Compound, Symmetry, Case, Theory, Remark, Atomic volume [Å³/atom], lab value
orthorhombic ScSbSe3, "Immm, No. 71", -, MACE-MPA-0 (machine-learned potential), doubtful: it relaxed to a cell whose proportions differ from the given one's by over 8%, 26.8, -
monoclinic PdNi3Ge2Si2, "Pm, No. 6", +2% biaxial strain in the (001) plane, PET-MAD-S 1.6 (machine-learned potential), -, 13.6, -
spinel cadmium gallate, "Fd-3m, No. 227", +0.5% biaxial strain in the (001) plane, PBEsol, -, 11.5, -
hexagonal ordered Ta0.5Nb0.5P, "P-6m2, No. 187", -, PET-OMat-S (machine-learned potential), doubtful: it relaxed to a cell whose proportions differ from the given one's by over 8%, 16.5, -
orthorhombic tantala, "Cmmm, No. 65", -, PBE, -, 14.1, Ta2O5 (Pmmm): volume = 12.73 Å³/atom (diffraction)
orthorhombic ordered In0.5Ga0.5Se0.25Te0.75, "Fmm2, No. 42", +1.5% uniaxial strain along [010], PBE, -, 30.6, -
GaInAsSb, R3m, at 1 GPa, PBE, -, 29.2, -
tetragonal Mg2Pb3Se5, "I4/mmm, No. 139", -0.8% uniaxial strain along [100], PET-OMat-S (machine-learned potential), -, 26.8, -